Simulation summary

With r2SCAN+rVV10, we obtain for alpha-SnO [P4/nmm] (-0.75% biaxial strain in the (001) plane) a calculated energy band gap of 0.0 eV. When unstrained SnO (P4/nmm) is measured, the band gap is 0.7 eV (indirect, optical absorption).
Calculations on rhombohedral ScIn2GaO6 [R3] (+2% biaxial strain in the (0001) plane) with PBE yield a calculated energy band gap of 1.9 eV.
With PBEsol, we obtain for cubic Ta3VC4 [Pm-3m] a calculated energy band gap of 0.0 eV.
With GW (G0W0 from PBE), we obtain for tetragonal ordered Mg0.5Zn0.5O [P-4m2] a calculated energy band gap of 3.5 eV. In the lab, Mg0.5Zn0.5O (alloy, P63mc) shows a band gap of 4.5 eV (film).